First-principles data

DFT (PBEsol) run on GaInNSb in R3m finished: mean atomic volume = 21.4 Å³/atom
DFT (PBE) run on InTiN2 in P4/mmm (remark: doubtful: it includes the strain energy of another functional's geometry) finished: ΔH_mix relative to TiN (Fm-3m) and InN (Fm-3m) = 329.6 meV per atom
DFT (PBEsol) run on zinc-blende GaP in F-43m finished: mh* (harmonic average over directions) = 0.206 m₀, G_VRH = 53.03 GPa, aggregate Young's modulus Y (VRH) = 131.7 GPa, C11 = 134.6 GPa, C12 = 60.32 GPa [experiment: hole mass = 0.6 m_e (cubic), shear modulus = 56.5 GPa, Young's modulus = 140 GPa, C11 = 142 GPa (293 K), C12 = 63 GPa (cubic, single crystal, 298 K)]
DFT (PBEsol) run on Nb3ZrC4 in Pm-3m finished: bulk elastic modulus = 299 GPa
PET-OMAD-S (machine-learned potential) run on In2IrLi in Fm-3m finished: mean atomic volume = 16.7 Å³/atom [experiment: volume = 16.88 Å³/atom (diffraction)]
SCAN run on Cu2O in Pn-3m, -1.5% biaxial strain in the (001) plane finished: theoretical minimum direct band gap = 0.760 eV [experiment: unstrained Cu2O (Pn-3m): band gap = 2.1 eV (direct)]
DFT (PBE) run on B2 RuZr, -3% (001) biaxial strain finished: ρ0λ along c = 12.26 10⁻¹⁶ Ω m², elastic strain energy = 36.23 meV per atom, mean in-plane normal stress in the tension-positive convention = -11.52 GPa
DFT (LDA) run on PbMg3S4 in Pm-3m finished: theoretical bandgap energy = 0.00 eV
SCAN run on TiGe in P6_3/mmc finished: mean density of states in a window of roughly ±0.2 eV centred on EF = 0.278 states/eV per atom
DFT (LDA) run on W in Im-3m finished: mean density of states in a window of roughly ±0.4 eV centred on EF = 0.502 states/eV per atom
DFT (PBE) run on fluorite-type NbH2 in Fm-3m finished: bulk elastic modulus = 179 GPa
GFN1-xTB (tight binding) run on InAlPAs in P3m1, +2.4% biaxial strain in the (0001) plane finished: mean atomic volume = 24.5 Å³/atom
r2SCAN+D3(BJ) run on elemental tin in P6_3/mmc finished: mean density of states in a window of roughly ±0.2 eV centred on EF = 0.025 states/eV per atom
WC run on Hg2Ir in P4/mmm finished: mean density of states in a window of roughly ±0.2 eV centred on EF = 0.477 states/eV per atom
DFT (PBE) run on cubic zirconium trialuminide finished: bulk elastic modulus = 103 GPa
DFT (PBEsol) run on zincblende boron monophosphide in F-43m, -1.2% (001) biaxial strain finished: CBM effective mass = 0.31 m₀ [experiment: unstrained BP (zincblende, F-43m): electron mass = 0.67 m_e (300 K)]
DFT (PBEsol) run on hcp elemental lithium in P6_3/mmc finished: mean density of states in a window of roughly ±0.2 eV centred on EF = 0.492 states/eV per atom, average electron speed at the Fermi level = 7.659 10⁵ m/s, unscreened plasma energy averaged over polarisation directions = 6.519 eV, intraband plasma frequency ωp (E ∥ ab) = 6.517 eV, c-axis Drude plasma frequency = 6.523 eV, (ρλ)_avg over directions = 9.666 10⁻¹⁶ Ω m² [experiment: Li (Im-3m): plasma energy = 6.4 eV (by fitting optical data), plasma energy = 6.4 eV (Drude fit to optical data)]
PBE+D3(BJ) run on zincblende aluminium arsenide finished: CBM effective mass = 0.31 m₀ [experiment: electron mass = 0.71 m_e (low temperature)]
WC run on PtTi3 in Pm-3n finished: mean density of states in a window of roughly ±0.2 eV centred on EF = 1.230 states/eV per atom
DFT (PBEsol) run on Na2HgO2 in I4/mmm, at 7.5 GPa (remark: doubtful) finished: orientation-averaged phonon thermal conductivity at 300 K = 12.37 W/m·K, lattice thermal conductivity in the c direction at 300 K = 14.21 W/m·K, κl,avg (300 K, no isotope scattering) = 12.49 W/m·K
DFT (PBEsol) run on NbAs in I41md, at 2.5 GPa finished: theoretical bandgap energy = 0.00 eV [experiment: NbAs (I41md) at ambient pressure: band gap = 0 eV (a metal, no gap)]
DFT (LDA) run on W2TiN3 in P-6m2 finished: E_f = -1.13 eV/atom
DFT (PBEsol) run on HfBa2O4 in I4/mmm finished: mass per unit volume = 7.532 g/cm³, average distance from each atom to its closest neighbor = 2.229 Å, cell length a = 4.136 Å, unit cell dimension c = 13.33 Å, average distance from the Hf site to its 6 nearest neighbors = 2.076 Å
mBJ run on RhAgO2 in R-3m, lattice fixed to that of NaRhO2 finished: mh* (harmonic average over directions) = 3.415 m₀
DFT (PBE) run on AlIn2NAs2 in I-4m2 finished: E_f = -0.08 eV/atom
DFT (PBEsol) run on rock-salt SrSe in Fm-3m finished: mass per unit volume = 4.652 g/cm³, average distance from each atom to its closest neighbor = 3.098 Å, cell length a = 6.196 Å, average distance from the Sr site to its 6 nearest neighbors = 3.098 Å [experiment: density = 4.54 g/cm³, a = 6.23 Å (cF8)]
DFT (PBEsol) run on α-titanium finished: in-plane ρ0 × λ (⊥ c) = 12.39 10⁻¹⁶ Ω m², ρ0λ along c = 9.872 10⁻¹⁶ Ω m²
DFT (PBEsol) run on rock-salt TiC in Fm-3m, at 3 GPa finished: mean density of states in a window of roughly ±0.2 eV centred on EF = 0.149 states/eV per atom, G_VRH = 194.2 GPa, aggregate Young's modulus Y (VRH) = 473.4 GPa, C11 = 585.4 GPa, C12 = 128.2 GPa, C44 = 174.2 GPa [experiment: TiC (Fm-3m) at ambient pressure: Young's modulus = 430 GPa (298 K), C11 = 515 GPa, C12 = 113 GPa; TiC (NaCl structure, Fm-3m) at ambient pressure: C44 = 175 GPa; TiC (cubic, Fm-3m) at ambient pressure: shear modulus = 182 GPa (293 K, polycrystal average from single-crystal data)]
DFT (PBE) run on NaCl-type lithium hydride finished: G_VRH = 43.01 GPa, aggregate Young's modulus Y (VRH) = 92.57 GPa, C11 = 84.18 GPa, C12 = 12.52 GPa, C44 = 48.58 GPa [experiment: shear modulus = 35.6 GPa (powder, ultrasonic pulse-echo), Young's modulus = 77.6 GPa (powder, ultrasonic pulse-echo), C11 = 66.33 GPa (single crystal, 298 K, natural Li isotopes, adiabatic), C12 = 15 GPa (single crystal, ultrasonic), C44 = 47.2 GPa (0 K, adiabatic, 7Li isotope)]
PET-MAD-S 1.6+D3(BJ) (machine-learned potential) run on zinc germanium dinitride in R-3m (remark: without LO-TO splitting) finished: highest phonon wavenumber at q = 0 (without LO–TO splitting) = 683 1/cm [experiment: ZnGeN2 (Pna21): highest zone-centre phonon = 785.9 cm⁻¹ (single crystal, polarized micro-Raman)]
DFT (LDA) run on Lu2YNa3S6 in C2/m finished: E_f = -1.97 eV/atom
DFT (r2SCAN) run on MoGe in P-6m2 finished: theoretical bandgap energy = 0.00 eV